Calculated properties

HSEsol run on vacancy-ordered double perovskite Br6Cs2Sn (Fm-3m) finished: formation energy = -1.38 eV per atom
DFT (r2SCAN) run on CsLi2Tl2Sn2 intermetallic (R-3m) finished: formation energy = -0.26 eV per atom
DFT (r2SCAN) run on gadolinium rhodium silicide GdRh2Si2 (I4/mmm) finished: formation energy = -1.17 eV per atom
hybrid DFT (HSE06) run on CsCl-type FNa finished: formation energy = -2.65 eV per atom; vs lab value: FNa (villiaumite, Fm-3m): formation enthalpy -573.6 kJ/mol, or -2.972 eV/atom (298 K)
hybrid DFT (HSE06) run on lithium thallium lutetium fluoride LiTl2LuF6 (Fm-3m) finished: formation energy = -2.99 eV per atom
r²SCAN+rVV10 run on BiCl12Cs4Sb (P4/mmm) finished: formation energy = -1.73 eV per atom
hybrid DFT (HSE06) run on K2O8PbS2 (R-3m) finished: formation energy = -1.74 eV per atom
DFT (r2SCAN) run on lanthanum chromium oxide La2CrO6 (C2/c) finished: formation energy = -3.04 eV per atom
r²SCAN+rVV10 run on Be2Ti2ON2 (R-3m) finished: formation energy = -1.64 eV per atom
DFT (r2SCAN) run on Ni4PdPt intermetallic (Amm2) finished: formation energy = -0.04 eV per atom
DFT (r2SCAN) run on vanadium oxide V2O5 (Cc) finished: formation energy = -2.46 eV per atom; vs lab value: V2O5 (Pmmn): formation enthalpy -1550 kJ/mol (298 K, Kubaschewski thermochemical tables)
DFT-PBE run on anti-K2NiF4-type Ca4OSb2 finished: formation energy = -1.64 eV per atom
DFT (r2SCAN) run on ZrTaN (P4/nmm) finished: formation energy = -1.27 eV per atom
r²SCAN+U+rVV10 run on potassium manganese chloride KMnCl4 (P-1) finished: formation energy = -1.60 eV per atom
DFT (r2SCAN) run on sodium scandium titanium oxide Na3Sc4Ti2O8 (R-3m) finished: formation energy = -2.90 eV per atom
r²SCAN+U+rVV10 run on silver nickel chloride Ag3Ni2Cl10 (C2/m) finished: formation energy = -0.69 eV per atom
DFT-PBEsol run on Ti4Nb13 intermetallic (I4/m) finished: formation energy = 0.02 eV per atom
DFT-PBE run on cesium silver sulfide Cs5AgS2 (Imm2) finished: formation energy = -0.72 eV per atom
DFT (r2SCAN) run on SrCoFeO4 (Cc) finished: formation energy = -1.95 eV per atom
DFT-PBE run on Mn4Rh (I4/m) finished: formation energy = -0.05 eV per atom
r²SCAN+rVV10 run on Ba3CaAu2Bi2 intermetallic (Pn-3m), spin polarization neglected finished: formation energy = -0.95 eV per atom
r²SCAN+rVV10 run on InAsO4·H2O (P-1) finished: formation energy = -1.47 eV per atom
r²SCANh run on thallium strontium tantalum oxide TlSr2TaO6 (C2/m) finished: formation energy = -2.67 eV per atom
DFT (r2SCAN) run on gadolinium iridium boride GdIr3B2 (P6/mmm) finished: formation energy = -0.74 eV per atom
HSE06+D3 run on S2Se (C2) finished: formation energy = 0.05 eV per atom
DFT (r2SCAN) run on thallium gallium oxide TlGaO2 (Cmce) finished: formation energy = -1.50 eV per atom
DFT (r2SCAN) run on lithium copper nickel oxide LiCuNi2O4 (P-1) finished: formation energy = -1.24 eV per atom
DFT (r2SCAN) run on FePd3 intermetallic (P6_3/mmc) finished: formation energy = -0.15 eV per atom; vs lab value: FePd3 (Pm-3m): formation enthalpy -63.99 kJ/mol (high-temperature direct synthesis calorimetry)
DFT (r2SCAN) run on potassium neptunium oxide KNpO4 (P4/nmm) finished: formation energy = -2.50 eV per atom
DFT (r2SCAN) run on CsLi2Bi intermetallic (Pmmn) finished: formation energy = -0.62 eV per atom
DFT (r2SCAN) run on cadmium gallium fluoride CdGaF5 (Immm) finished: formation energy = -2.70 eV per atom
DFT-PBE run on CaRhSn2 intermetallic (Cmcm) finished: formation energy = -0.65 eV per atom